Calculated properties

We ran DFT-HSE06 on scandium iridium tin boride (Sc2Ir5SnB2) (P4/mbm) and found that its calculated bandgap is 0.00 eV.
We ran DFT-HSE06 on CdZnGe2As2P2 (C2) and found that its calculated bandgap is 1.37 eV.
When BaO (R-3) is calculated with DD-r2SCANH with spin-orbit coupling, the calculated bandgap is 3.88 eV. Measurements on BaO (rocksalt, Fm-3m) find a band gap of 4.0 eV.
When thallium selenide (Tl2Se) (P31m) is calculated with HSE06+D3, the calculated bandgap is 1.10 eV.
When manganese iron scandium oxide (MnFeSc2O6) (Cm) is calculated with r2SCAN+U, the calculated bandgap is 1.37 eV.
When BiPaO4 (I41/amd) is calculated with DFT-HSE06, the calculated bandgap is 3.51 eV.
We ran DFT-HSE06 on MoSeS (P-3m1) and found that its calculated bandgap is 1.29 eV. When MoSeS (P3m1) is measured, the optical gap is 1.68 eV (film, 1 layer, photoluminescence).
We ran r2SCANh on lanthanum niobium oxide (LaNbO4) (P21/c) and found that its calculated bandgap is 4.73 eV. In experiments on LaNbO4 (monoclinic fergusonite, C2/c), the band gap is 4.35 eV (powder, UV-vis diffuse reflectance).
We ran r2SCANh on 2H α-In2Se3 (P63mc) and found that its calculated bandgap is 1.48 eV. When In2Se3 (α) is measured, the band gap is 1.2 eV.
When K5TbCu8F32 (P422) is calculated with DFT-HSE06 (remark: 4f levels left out), the calculated bandgap is 4.07 eV.
We ran r2SCAN+rVV10 on GeSiN2S (C2) and found that its calculated bandgap is 2.13 eV.
When CsLiFeCrV2O9 (P21/m) is calculated with DFT-HSE06, the calculated bandgap is 2.79 eV.
When NbOF (P-1) (treated as non-magnetic) is calculated with DFT-r2SCAN, the calculated bandgap is 0.00 eV.
When TiGe2N4 (P-3m1) is calculated with r2SCAN+rVV10, the calculated bandgap is 1.09 eV.
When lanthanum manganese telluride (LaMn6Te8) (Fm-3m) is calculated with DFT-r2SCAN, the calculated bandgap is 0.00 eV.
When cerium manganese selenide (Ce2MnSe4) (P21) is calculated with DFT-r2SCAN, the calculated bandgap is 0.71 eV.